{"compound": "wurtzite AlN", "method": "SCAN", "remark": "without LO-TO splitting", "ω_max(Γ) [1/cm]": 744, "measured": "AlN (F-43m): highest zone-centre phonon 646 cm⁻¹ (film, infrared spectroscopic ellipsometry)"}
{"compound": "rock-salt YbSe", "space_group": "Fm-3m, #225", "method": "r2SCAN meta-GGA", "cell parameter a [angstrom]": 5.809, "measured": "a = 5.93 Å"}
{"compound": "C15 Co2Ta", "method": "BEEF-vdW", "cell volume per atom [Å³ per atom]": 12.8, "measured": "volume 12.59 Å³/atom (diffraction)"}
{"compound": "cubic BaF2", "method": "PBE+D3", "remark": "without LO-TO splitting", "ω_max(Γ) [1/cm]": 237, "measured": "highest zone-centre phonon 240.9 cm⁻¹ (fluorite, single crystal, 300 K, Raman spectroscopy)"}
{"compound": "monoclinic Pb2O3", "space_group": "P2_1/c, #14", "system": "based on the r2SCAN crystal structure", "method": "QSGW", "theoretical direct gap Eg^dir [eV]": 2.87}
{"compound": "monoclinic Ta2K3AsSe11", "space_group": "Cc, #9", "method": "BEEF-vdW", "cell volume per atom [Å³ per atom]": 30.3, "measured": "volume 27.78 Å³/atom (diffraction)"}
{"compound": "GdAl2", "space_group": "Fd-3m", "method": "rev-vdW-DF2", "net magnetic moment μ [Bohr magnetons per atom]": 2.45, "measured": "saturation moment per atom 2.37 μB (printed per Gd atom)"}
{"compound": "monoclinic MnCoNiLi3O6", "space_group": "C2, #5", "method": "r²SCANh", "spin moment per Ni atom [μB]": 1.66, "spin moment per Mn atom [μB]": 2.60}
{"compound": "tetragonal AuSrSi3", "space_group": "I4mm, #107", "method": "SCAN", "cell volume per atom [Å³ per atom]": 18.9}
{"compound": "orthorhombic LiClO4", "space_group": "Pnma, #62", "method": "optB86b-vdW", "cell volume per atom [Å³ per atom]": 11.8, "measured": "volume 11.91 Å³/atom (173 K, diffraction)"}
{"compound": "orthorhombic CdTmCsTe3", "space_group": "Cmcm, #63", "method": "BEEF-vdW", "remark": "4f levels left out", "theoretical direct gap Eg^dir [eV]": 1.64, "measured": "band gap 2.01 eV (orthorhombic)"}
{"compound": "spinel-type K2ZnC4N4", "method": "HSE06 hybrid DFT", "cell volume per atom [Å³ per atom]": 22.9, "measured": "volume 22.41 Å³/atom (diffraction)"}
{"compound": "fcc Ca", "space_group": "Fm-3m, #225", "method": "PET-OMAD, Reuss's bound at 300 K, on a structure that the potential relaxed and DFT didn't", "compression modulus [GPa]": 17, "measured": "bulk modulus 17.5 GPa (298 K)"}
{"compound": "Ba3V2O8", "space_group": "R-3m", "method": "rev-vdW-DF2", "formation energy from the elements [eV/atom]": -3.07}
{"compound": "monoclinic SbTeI", "space_group": "C2/m, #12", "method": "HSEsol", "cell parameter a [angstrom]": 13.900, "length of lattice vector b [angstrom]": 4.214, "c lattice constant [angstrom]": 9.254, "crystallographic angle β [deg]": 129.46, "measured": "a = 13.698, b = 4.229, c = 9.191 Å (monoclinic, single crystal, single-crystal XRD, on the paper's own axes)"}
{"compound": "orthorhombic BaSO4", "space_group": "Pnma, #62", "system": "based on the r2SCAN crystal structure", "method": "RPA", "compression modulus [GPa]": 57, "measured": "bulk modulus 53 GPa (barite)"}